Computed values

Se2Si (I-42d, tetragonal); GW (G0W0 from HSE06); theoretical lowest direct band-gap energy E_dir 3.978 eV
HfO4Pb (Pmmm, orthorhombic); HSE06; theoretical lowest direct band-gap energy E_dir 1.745 eV
BaCO3 (R3m), -1% biaxial strain in the (0001) plane; rev-vdW-DF2; theoretical lowest direct band-gap energy E_dir 4.702 eV
AlGaN3Sc (I4mm, tetragonal), +1.5% biaxial strain in the (110) plane; TASK; theoretical lowest direct band-gap energy E_dir 1.690 eV
AlAs7In6 (R3m, rhombohedral); HSE06; theoretical lowest direct band-gap energy E_dir 0.601 eV
Pb2SSe3Sn2 (R3m, rhombohedral); TASK; theoretical lowest direct band-gap energy E_dir 0.787 eV
Cu2HgSnSe2Te2 (Fmm2), +1% uniaxial strain along [010], other dimensions held; HSE06 (remark: doubtful); theoretical lowest direct band-gap energy E_dir 0.237 eV
Cu2O (Pn-3m), at 8 GPa; r2SCAN; theoretical lowest direct band-gap energy E_dir 0.930 eV [measured: Cu2O (cubic, Pn-3m) at ambient pressure: band gap = 2.17 eV (298 K)]
Ac2O3 (P-3m1, trigonal); HSE06; theoretical lowest direct band-gap energy E_dir 5.246 eV
AuCaF5 (P-1, triclinic); r2SCAN; theoretical lowest direct band-gap energy E_dir 3.036 eV
CsLaSe2 (P-3m1, trigonal); RS-DDH; theoretical lowest direct band-gap energy E_dir 3.669 eV
GeSi6C7 (R3m), on the lattice of SnSi6C7; HISS+SOC; theoretical lowest direct band-gap energy E_dir 4.661 eV
h-BN (P63/mmc), +0.5% uniaxial strain along [11-20]; LDA; theoretical lowest direct band-gap energy E_dir 4.426 eV [measured: BN (hexagonal (h-BN), P63/mmc): smallest direct gap = 6.4 eV (film, 300 K, photocurrent spectroscopy)]
Se2Sr (C2/c, monoclinic); PBEsol+D3; theoretical lowest direct band-gap energy E_dir 0.299 eV
CdZn4Se3Te2 (R3m); HISS; theoretical lowest direct band-gap energy E_dir 1.247 eV; hole conductivity effective mass (directional harmonic mean) 0.342 m₀
Al5As6In2Sb (R3m, rhombohedral), -0.75% biaxial strain in the (0001) plane; HSE06; theoretical lowest direct band-gap energy E_dir 0.370 eV
ReO3-type CaF6Zr, +2.4% biaxial strain in the (001) plane, other dimensions held; HSE06; theoretical lowest direct band-gap energy E_dir 9.076 eV
GeMoSi (P3212, trigonal); HSE06; theoretical lowest direct band-gap energy E_dir 0.962 eV; hole conductivity effective mass (directional harmonic mean) 0.493 m₀; isotropic shear modulus μ (Hill approximation) 148.8 GPa; E_Hill 361.0 GPa; elastic stiffness constant C11 398.7 GPa; elastic stiffness constant C12 76.38 GPa
HfPt3S8 (P-3m1); HSE06+D3(BJ); theoretical lowest direct band-gap energy E_dir 1.585 eV; hole conductivity effective mass (directional harmonic mean) 0.844 m₀
C2CuNa (P4/mmm, tetragonal), +1% uniaxial strain along [100]; r²SCAN+D4; theoretical lowest direct band-gap energy E_dir 1.091 eV
Al2In3P3Sb2 (R3m, rhombohedral), on the lattice of In3Al2P3As2; HSE06; theoretical lowest direct band-gap energy E_dir 0.469 eV
InO (I4/mmm, tetragonal); mBEEF; theoretical lowest direct band-gap energy E_dir 0.944 eV
AgGaSe2O8 (C2/m); r²SCAN+D4; theoretical lowest direct band-gap energy E_dir 1.894 eV
Rb2PtP2 (Cmcm); HSE06; theoretical lowest direct band-gap energy E_dir 1.739 eV